DFT results

* orthorhombic GdYb3V4O16 (No. 21): DFT (r2SCAN) shortest V–O distance 1.70 angstrom, shortest Yb–O distance 2.25 angstrom, shortest Gd–O distance 2.33 angstrom
* monoclinic Na3TbAc2S6 (No. 12): r2SCAN+rVV10 formation energy -2.10 eV per atom
* cubic AgMnO3 (No. 204): r2SCAN+U volume per atom 10.3 Å³/atom
* cubic LiEu2(CN2)I3 (No. 227): DFT (r2SCAN) volume per atom 24.4 Å³/atom; vs experiment: volume = 24.11 Å³/atom (293 K, diffraction)
* RbTaOBr2Cl2 (C2): r2SCAN+rVV10 electron mass 2° off the c-axis 1.1 m_e, conduction-band effective mass along b 4.7 m_e, effective mass of conduction electrons along a direction inclined 2° to the reciprocal lattice vector a* 22 m_e
* monoclinic CrRuRh4 (No. 12): DFT (r2SCAN) saturation magnetisation μ_0M_s 0.15 T, spin polarisation P(EF) 23 %
* tetragonal Pt6AlGe (No. 123): DFT (r2SCAN) Ge 4p orbital occupancy per atom 2.5, centroid of the occupied Ge 4p PDOS (EF = 0) -5.46 eV
* Ra2CeIrO6 (Fm-3m): DFT (r2SCAN) average Ra Bader charge 1.62 e, average Ce Bader charge 2.23 e, average Ir Bader charge 1.79 e, average O Bader charge -1.21 e
* monoclinic potassium selenate tellurate (No. 15): DFT (r2SCAN) stiffness matrix element C44 19.1 GPa, stiffness matrix element C55 20.5 GPa, stiffness matrix element C66 6.2 GPa, stiffness matrix element C15 -3.3 GPa, stiffness matrix element C25 6.9 GPa, stiffness matrix element C35 4.1 GPa
* monoclinic Sc8Ni2Ag (No. 12): DFT (r2SCAN) bulk resistivity times mean free path along the axis where the product is largest 85.5 ×10⁻¹⁶ Ω m²
* CaLa2Cu (P4/mmm): DFT (r2SCAN) real part of the relative permittivity at 633 nm -7.6, imaginary part of the dielectric function at 633 nm 14
* orthorhombic germanium dioxide (No. 40): DFT (r2SCAN) average volume of germanium atoms by Bader partitioning 7.9 Å3, average volume of oxygen atoms by Bader partitioning 18.7 Å3
* NbS3 (P21/m): r2SCAN+rVV10 Nb 4d orbital occupancy per atom 3.9, S 3p orbital occupancy per atom 4.3, centroid of the occupied S 3p PDOS (EF = 0) -4.32 eV
* tetragonal NbIr4Zn3 (No. 123): DFT (r2SCAN) absorption cross section per unit volume of a small sphere in water from 400 to 700 nm 8.0 μm²/μm³, absorption cross section per unit volume of a small sphere in water from 700 to 1350 nm 4.6 μm²/μm³
* tetragonal LaSc5Rh4 (No. 123): DFT (r2SCAN) interband contribution to ε2 at 0.5 eV 111, interband contribution to ε2 at 0.75 eV 70, interband contribution to ε2 at 1 eV 34, interband contribution to ε2 at 1.25 eV 25, interband contribution to ε2 at 1.5 eV 19, interband contribution to ε2 at 2 eV 14
* rhombohedral PtVS2 (No. 166): DFT (r2SCAN) volume per atom 15.7 Å³/atom